Calculated properties

Task: estimate the PBEsol result for SrAl2HfO6 (space group P4/mmm, No. 123).
Answer: CBM effective mass 0.55 m_0

Task: estimate the r2SCAN result for Ag3SCl (space group R3, No. 146).
Answer: volume per atom 21.6 A^3/atom

Task: estimate the PBE result for Sr2RuNbO6 (space group I4/m, No. 87) (remark: doubtful: it includes the strain energy of another functional's geometry).
Answer: formation energy from the elements -2.50 eV/atom

Task: estimate the PBE+U result for Mn2O3 (space group R-3c) (no spin) (remark: doubtful: it includes the strain energy of another functional's geometry).
Answer: energy relative to the FM-initialized state 1933 meV per Mn atom

Task: estimate the r2SCAN result for ordered CdHf0.5Zr0.5O3 (space group P4/mmm, No. 123).
Answer: volume per atom 13.6 A^3/atom

Q: What does PBEsol give for GaBiAl2O6 (space group Pm, No. 6)?
A: The volume per atom is 11.3 A^3/atom.

Q: What does PBEsol give for NaCl-type LaSb ((001) in-plane biaxial strain of -1%) (remark: doubtful)?
A: The electronic DOS in a window of about ±0.2 eV centered on the Fermi energy is 0.156 states/eV per atom.

Q: What does r2SCAN give for Mo2P3F3 (space group Cmmm, No. 65) (at 1.5 GPa)?
A: The volume per atom is 20.0 A^3/atom.

Task: estimate the PBEsol result for ZrVH3 (space group Cmcm, No. 63) (in the ZrCoH3 lattice).
Answer: electronic DOS in a window of about ±0.2 eV centered on the Fermi energy 0.538 states/eV per atom

Task: estimate the PBE result for W3AlC2 (space group P63/mmc, No. 194) ((0001) in-plane biaxial strain of +0.75%).
Answer: electronic DOS in a window of about ±0.4 eV centered on the Fermi energy 0.605 states/eV per atom

Task: estimate the PBE+D3(BJ) result for NbW3S7Se (space group Pm, No. 6).
Answer: a 5.558 Å, b-axis lattice constant 3.206 Å, c-axis length 12.06 Å, mass per unit volume 7.322 g cm⁻³, mean distance to the closest neighbouring atom 2.422 Å and lattice angle β of the conventional cell 90.05 °

When SiC (P3m1) is measured, the volume is 10.35 Å³/atom (diffraction).
Task: estimate the PET-OMat-S (machine-learned potential) result for 14H-SiC.
Answer: volume per atom 10.5 A^3/atom